Compound	Space group	Case	Functional	Remark	Calculated band gap Eg [eV]	lab value
WSe2	#62	lattice fixed to that of WTe2	DFT-LDA	-	0.00	unstrained WSe2 (2H): band gap 1.2 eV (bulk)
SnPbO2	#129	+1.6% (001) biaxial strain	DFT-LDA	-	0.85	-
zinc-blende GaN	#216	+0.8% (001) biaxial strain	GW (G0W0 from PBE)	-	2.81	unstrained GaN (zincblende, F-43m): band gap 3.23 eV (direct, modulated photoreflectance)
Cs2ClBr	P4/mmm	+1.5% biaxial strain in the (001) plane	hybrid DFT (HSE06)	-	5.93	-
GaIn3Te2Se2	#22	+1% [001] uniaxial strain	hybrid DFT (HSE06)	-	0.44	-
γ-GaSe	-	-	vdW-DF-C09	-	0.71	band gap 2.0 eV
In3AlN4	P3m1	-	GW (G0W0 from PBE)	-	0.72	-
ferroelectric TaLiO3	#161	uniaxial ε_[0001] = +1.6%, ε⊥ = 0	HSE06@PBE	-	5.64	unstrained TaLiO3 (R3c): band gap 4.8 eV (powder, UV-vis diffuse reflectance)
Cd2SSe	P-4m2	-	DFT (r2SCAN)	-	1.21	-
Nb2Ti2CN3	#47	-	DFT-LDA	-	0.00	-
PtPdS4O10	#2	lattice fixed to that of PdPtSe4O10	rVV10	-	0.86	-
MgNaHI2	#10	-	HSE06@PBE	-	3.21	-
In3GaSe4	I-42m	+1% biaxial strain in the (001) plane, other dimensions held	vdW-DF2	-	0.00	-
SiGe	Cm	-	PBEsol0	-	1.61	Si0.5Ge0.5 (alloy, amorphous): optical gap 1.43 eV (film, hydrogenated a-Si,Ge:H, about 50 at.% Ge, magnetron sputtered, Tauc plot)
In6Se7	#11	uniaxial ε_[100] = +2%, ε⊥ = 0	DFT (PBE)	-	0.18	unstrained In6Se7 (monoclinic, In6Te7 type, P21/m): band gap 0.34 eV (indirect)
NiCo4Fe5	#166	-	rSCAN	-	0.00	-
Zr2Hf3C2N3	#8	+1.5% (100) biaxial strain	DFT (PBE)	-	0.00	-
Mn4P	#221	-	hybrid DFT (HSE06)	not the ground state	0.00	-
BiAuSe2	#156	-	RPBE	-	0.00	-
NiCo3Fe2	#8	under biaxial strain of +2.25% in the (100) plane, other dimensions fixed	DFT (PBE)	-	0.00	-
AlGa2YP4	#6	-	HSE06@PBE	-	1.72	-
TiMo5N6	C2/m	-	PBEsol+SOC	-	0.00	-
TaMo3Se8	P-6m2	+1.6% biaxial strain in the (0001) plane, other dimensions held	DFT (PBE)	-	0.00	-
SnPbI6	#146	uniaxial ε_[11-20] = -2.4%, ε⊥ = 0	PBE0@PBE	-	1.95	-